Simulation summary

| Formula | Symmetry | System | observed | Functional | Cell volume per atom [Å^3/atom] |
|---|---|---|---|---|---|
| ZnC2Se2 | Pc | -1.2% biaxial strain in the (010) plane | - | PET-MAD-S 1.6 (machine-learned potential) | 16 |
| RhCu₃ | Cmmm | - | - | DFT-PBEsol | 12 |
| 1T-TaSe₂ | - | biaxial ε_∥ = -4.5%, (0001) plane | unstrained TaSe2 (P63/mmc): volume 21.75 Å³/atom (diffraction) | DFT (LDA) | 19 |
| ordered Ta₁.₅Nb₀.₅O₅ | Pm | - | - | PET-MAD-S 1.6 (machine-learned potential) | 14 |